Computed values

At the r²SCAN level, NaCuFeO2 in No. 62 shows a maximum site-projected spin moment of 3.670 μ_B.
According to PBEsol, Sr3TiRuO7 in No. 107 (-3% biaxial strain in the (110) plane) (remark: doubtful) has a maximum site-projected spin moment of 0.165 μ_B and an elastic strain energy of 22.57 meV/atom.
According to PBE, LiCoF4 in No. 14 (-1% uniaxial strain along [010]) has a maximum site-projected spin moment of 3.015 μ_B, an elastic strain energy of 0.258 meV/atom and a uniaxial normal stress (compression negative) of -0.464 GPa. Experiment gives unstrained LiCoF4 (P21/c) an ordered moment of 3.62 μB (for Co, 2 K, neutron powder diffraction).
At the revPBE level, GaFe3O6 in No. 146 (on the lattice of InFe3O6) shows a maximum site-projected spin moment of 3.764 μ_B.
At the PBEsol level, ilmenite-type MnSnO3 in R-3 (+3% biaxial strain in the (0001) plane) shows a maximum site-projected spin moment of 4.334 μ_B.
According to PBE, eta-W3Fe3C has a maximum site-projected spin moment of 0.830 μ_B.
At the PBE level, MgCoNi in No. 38 shows a maximum site-projected spin moment of 1.420 μ_B.
According to r2SCAN+rVV10, MgCr2Se4 in No. 227 (at 5 GPa) has a maximum site-projected spin moment of 3.108 μ_B.
At the r²SCAN level, Li14MnCoO9 in No. 143 shows a maximum site-projected spin moment of 4.310 μ_B.
According to PBE+U, Na5AgMn3O6 in No. 15 has a maximum site-projected spin moment of 4.510 μ_B.
According to PBE, MgCoO2 in Pmmm has a maximum site-projected spin moment of 2.369 μ_B.
At the mBJ level, Bi2FeAlO6 in No. 146 (+2% biaxial strain in the (0001) plane) (remark: not the ground state) shows a maximum site-projected spin moment of 4.122 μ_B.